Simulation summary

As2Ga2InSb (space group P3m1, no. 156), -1.2% uniaxial deformation along [1-100] | GGA-PBEsol | lattice constant a 4.168 Å | lattice constant c 10.43 Å | density 5.522 g/cm³ | mean distance to the nearest neighbour 2.537 Å | shortest distance from Ga to its first shell of neighbours 2.467 Å | longest distance from Ga to its first shell of neighbours 2.644 Å
Ag2F7NiSc (space group Imma, no. 74) | PBE+U | lattice constant a 7.534 Å | lattice constant b 10.67 Å | lattice constant c 7.911 Å [observed: a = 7.463, b = 10.54, c = 7.771 Å (powder, on the paper's own axes)]